Calculated properties

formula, space group, system, method, computed band gap [eV], expt.
TiTaSiGe, #47, (001) in-plane biaxial strain of -1%, DFT-PBEsol, 0.00, -
Cd2Zn3S5, #160, (11-20) in-plane biaxial strain of -2%, DFT-PBEsol, 1.37, -
c-boron nitride, -, -, PBE0, 6.64, "band gap = 6.2 eV (zinc blende, soft x-ray emission spectroscopy)"
LaAlO3, Imma, -, DFT-r2SCAN, 4.32, "LaAlO3 (R-3c): band gap = 5.6 eV (single crystal, optical measurement)"
Sr2TiSnO6, #123, cell parameters taken from Ba2TiSnO6, DFT-PBEsol, 1.80, -
WMoO6, #31, (010) in-plane biaxial strain of +2%, HSE06@PBE, 3.32, -
La4LuSc3O12, P-1, +1% uniaxial strain along [001], vdW-DF2, 3.85, -
wurtzite beryllium monoxide, -, "+1.6% uniaxial deformation along [0001], cell otherwise fixed", HSE06@PBE, 9.32, unstrained BeO (P63mc): band gap = 10.6 eV
Li2CdSiS4, #82, -, HSE06@PBE, 4.16, Li2CdSiS4 (Pmn21): band gap = 3.76 eV
InSi2TaO8, #119, -, DFT-HSE06, 5.20, -
KLaHf2O6, #225, -, HSE06@PBE, 4.93, -
ScSi2TaO8, I-4m2, +2% uniaxial strain along [001], optB86b-vdW, 3.49, -
La4ZnAs4O, #215, (001) in-plane biaxial strain of -1.5%, DFT-PBEsol, 0.00, -
WMoTe4, #164, (0001) in-plane biaxial strain of -1.6%, HSE06@PBE, 1.04, -
Zn3InScO6, #160, -, HSE03, 2.81, -
TlAlAs2, P4/mmm, at 4.5 GPa, revPBE, 0.00, -